Calculated properties

Ti2Si (space group #194)
functional: PET-MAD-S 1.6+D3(BJ) (machine-learned potential)
volume per atom: 14.7 A^3/atom

Ga-III (space group I4/mmm)
functional: r²SCAN
volume per atom: 17.8 A^3/atom
measured: Ga (Cmcm): volume 18.63 Å³/atom (220 K, diffraction)

NiB (space group #141)
functional: r²SCAN+rVV10
volume per atom: 7.9 A^3/atom
measured: NiB (Cmcm): volume 8.02 Å³/atom (diffraction)

ZrCo2As2 (space group #129)
functional: MACE-MPA-0 (machine-learned potential)
volume per atom: 14.7 A^3/atom